Calculated properties

- Mo3S5Se3Ta [P3m1, No. 156], +3% biaxial strain in the (0001) plane: PET-OMat-S+D3(BJ) (machine-learned potential) strain energy 24.85 meV per atom, average in-plane stress (σ_xx + σ_yy)/2 (tensile > 0) 6.867 GPa
- KBiO2 [P4mm]: SevenNet-l3i5+D3(BJ) (machine-learned potential) (remark: doubtful: it relaxed to a cell whose proportions differ from the given one's by over 8%) min. optical phonon freq. at Γ (imag. as negative) 146.0 cm⁻¹
- NbReS4, sheet, +4.8% biaxial strain in its plane: HSE06@PBE ionization potential (IP) 5.69 eV
- NaAgB2Te4 [I422]: PBE+D3(BJ) (remark: doubtful) density of states within about 0.2 eV of the Fermi energy 0.086 states/eV per atom
- CoCu4Pt [R-3m, No. 166]: MACE-MPA-0 (machine-learned potential) E_f 0.48 eV/atom
- rutile-type zirconia, +2.4% biaxial strain in the (001) plane: rigid-ion Morse (force field) min. optical phonon freq. at Γ (imag. as negative) 180.1 cm⁻¹
- PtSe4Sn, sheet, +2% biaxial strain in its plane: PBEsol min. optical phonon freq. at Γ (imag. as negative) 76.76 cm⁻¹
- N2NbV [Pmm2, No. 25], +1.5% biaxial strain in the (001) plane: PET-OMat-S (machine-learned potential) strain energy 10.09 meV per atom, average in-plane stress (σ_xx + σ_yy)/2 (tensile > 0) 10.49 GPa
- ordered Mg0.5Zn0.5O [C2/m, No. 12]: SevenNet-l3i5 (machine-learned potential) volume 9.9 A^3/atom
- Ga2InBN4 [Cm]: MACE-MPA-0 (machine-learned potential) volume 11.0 A^3/atom
- ordered Cd0.5Zn0.5Se [P3m1, No. 156]: PBEsol density 5.519 g/cm³, average nearest-neighbor distance 2.509 angstrom, length of lattice vector a 4.128 angstrom, cell length c 13.69 angstrom, mean bond length between the Se site and its 4 nearest neighbours 2.544 angstrom
- O4TiV [P2_1/m, No. 11], -3% uniaxial strain along [010]: PBEsol maximum first-shell bond length around oxygen 2.007 angstrom, avg. transverse strain ε_T 0.553 %
- GeTaCSn [P3m1]: PBEsol (remark: doubtful) density of states within about 0.4 eV of the Fermi energy 0.486 states/eV per atom
- AlAs5In4PSb [Cm, No. 8]: PBEsol E_f -0.10 eV/atom
- NiAs-type IrSn [P6_3/mmc, No. 194], +1.5% uniaxial strain along [1-100]: PBE avg. transverse strain ε_T -0.552 %
- PdNiGe2 [Pmn21], +3.6% biaxial strain in the (001) plane, other dimensions held: PBEsol theoretical E_g 0.00 eV
- HfNbO4 [P-4m2, No. 115]: PBEsol volume 10.5 A^3/atom
- ordered InP0.25As0.25Sb0.5 [C2, No. 5]: SevenNet-0 (machine-learned potential) volume 32.1 A^3/atom
- CuMg2 [P6_222, No. 180]: EAM (force field) (remark: doubtful: it relaxed to a cell whose proportions differ from the given one's by over 8%) volume 19.6 A^3/atom; vs experimental value: CuMg2 (Fddd): volume 18.22 Å³/atom (diffraction)
- sphalerite zinc telluride: PBEsol length of lattice vector a 6.069 angstrom, density 5.735 g/cm³, average nearest-neighbor distance 2.628 angstrom; vs experimental value: a = 6.101 Å (powder, X-ray diffraction), density 5.72 g/cm³ (cubic, 298 K)
- ordered Sn0.5Ge0.25Si0.25 [P-4m2, No. 115]: r2SCAN+rVV10 (remark: doubtful: the gap is so narrow that the bands may be inverted) electron effective mass 0.11 m_e
- FeNiAsCl [Pmm2]: rev-vdW-DF2 (remark: not the ground state) volume 17.8 A^3/atom
- GeRhSnTe6V, sheet, +2.4% biaxial strain in its plane: PBE average nearest-neighbor distance 2.685 angstrom, thickness between the outermost atoms 3.276 angstrom, shortest Te–neighbor distance in the first coordination shell 2.665 angstrom, maximum first-shell bond length around tellurium 2.850 angstrom
- scandium phosphate (ScPO4) [I-4, No. 82]: PBE+D3(BJ)-ATM B_0 8 GPa
- CaCl2-type CaBr2 [Pnnm], -1% uniaxial strain along [010]: GLLB-SC electron effective mass 0.36 m_e
- ordered Hf0.25Ti0.75Si0.75Ge0.25 [Pm, No. 6], +3.6% biaxial strain in the (010) plane, other dimensions held: PBE average nearest-neighbor distance 2.587 angstrom, shortest Ti–neighbor distance in the first coordination shell 2.604 angstrom, maximum first-shell bond length around titanium 2.967 angstrom
- AlCu3 [P4/mmm, No. 123], -4.5% uniaxial strain along [001]: PBE volume 12.6 A^3/atom
- IrMn3N [P-4m2, No. 115]: HSE06 theoretical E_g 0.00 eV
- Ge3SSeTe [I4mm]: SCAN theoretical direct gap E_g,dir 0.411 eV
- S6Se2Sn3V [P2/m, No. 10], +0.8% biaxial strain in the (001) plane: PBE+D3(BJ) maximum first-shell bond length around vanadium 2.499 angstrom, perpendicular strain ε_⊥ along the (001) normal -1.133 %
- Co5La [P6/mmm, No. 191], on the lattice of LaPt5: PBEsol (remark: doubtful) density of states within about 0.2 eV of the Fermi energy 2.019 states/eV per atom
- Cd2HgTe3 [I-4m2, No. 119], -2.4% biaxial strain in the (001) plane, other dimensions held: HSE06@PBE (remark: doubtful: the k-mesh, or the interpolation on it, may be too coarse) theoretical E_g 1.06 eV